First-principles data

## YInSc4N6 (space group Cmmm), neutral N vacancy (site 1 of 4), 24-atom cell, from the pure elements
PBEsol results
remark: doubtful: it includes the strain energy of another functional's geometry
defect formation enthalpy ΔHf: 1.92 eV

## orthorhombic WHfO4 (space group Cmmm)
PBE results
remark: without LO-TO splitting
highest optical phonon frequency at Γ: 743 cm^-1

## hexagonal ordered W0.25Mo0.75Te2 (space group P-6m2), neutral V(Te) (site 4 of 4), 36-atom cell, chemical potentials of the pure elements
rev-vdW-DF2 results
defect formation enthalpy ΔHf: 2.78 eV

## aluminium nitride (AlN), (10-10) face, thickness t = 10.8 Å
LDA results
computed band gap: 2.68 eV
expt.: bulk AlN (P63mc): band gap = 6.02 eV

## (010)-oriented monoclinic SnSi3CGe3 surface (space group Cm), thickness t = 5.7 Å
PET-OMat-S (machine-learned potential) results
surface formation energy: 0.79 J/m²

## cubic Hf4CN3 (space group Pm-3m)
LDA results
ΔEf: -1.96 eV atom⁻¹

## W2MoSi6 (space group C222)
PBEsol results
unit-cell parameter a: 4.580 Å
lattice constant b: 7.941 Å
unit-cell edge length c: 6.597 Å

## alpha-sodium trioxovanadate(V)
PBEsol results
cell volume per atom: 14.1 Å³/atom
expt.: NaVO3 (Cc): volume = 13.74 Å³/atom (diffraction)

## rhombohedral ordered CdTe0.75Se0.25 (space group R3m), neutral V(Te), -3% biaxial (111) strain, 32-atom supercell, elemental reference states
PW91 results
remark: doubtful: it includes the strain energy of another functional's geometry
defect formation enthalpy ΔHf: 0.69 eV

## (010)-oriented monoclinic Cd2Pb3Se5 surface (space group C2/m), thickness t = 9.0 Å
HSEsol results
computed band gap: 1.64 eV

## 2H-tungsten telluride, freestanding sheet, layer count 3
r2SCAN+rVV10 results
valence band maximum below the vacuum level: 4.81 eV

## ReW, (010) surface slab, approximately 9 Å thick, {110} in cubic notation, with ruthenium replacing the outermost rhenium
PBEsol results
E_vac − EF: 5.20 eV